Simulation summary

According to hybrid DFT (HSE06), WO3 (P-421m) (+0.5% biaxial strain in the (110) plane) has a calculated smallest direct gap of 2.438 eV, an energy relative to the unstrained cell of 0.367 meV/atom and a mean in-plane stress, positive in tension of 1.215 GPa. When unstrained WO3 (P21/c) is measured, the smallest direct gap is 3.5 eV (direct optical gap, photoelectrochemical). According to DFT (LDA), CdZnSSe (R3m) (on the lattice of MgZnSSe) has a lowest optical phonon at the zone centre (negative if imaginary) of 43.37 cm⁻¹. According to DFT (r2SCAN), KCo2S2 (No. 139) has a magnetic moment of 1.00 μB per atom. At the CHGNet 0.3.0 (machine-learned potential) level, Ta3N5 (Cmcm) (+0.5% biaxial strain in the (100) plane) shows a volume of 13.1 Å³ per atom. Experimentally, unstrained Ta3N5 (Cmcm) has a volume of 12.73 Å³/atom (diffraction). At the MACE-MPA-0 (machine-learned potential) level, Hf3ZrSb4O2 (Amm2) (remark: without LO-TO splitting) shows a highest zone-center phonon of 661 cm⁻¹. According to MEAM (force field), Ni7Cu2 (P-31m) has a volume of 11.1 Å³ per atom. According to hybrid DFT (HSE06), CsK2RhO2 (No. 139) has a largest spin moment on one atom of 1.464 μB. At the HISS level, SrCa3Cu4 (No. 156) shows a density of states within about 0.2 eV of the Fermi level of 0.420 states/eV per atom.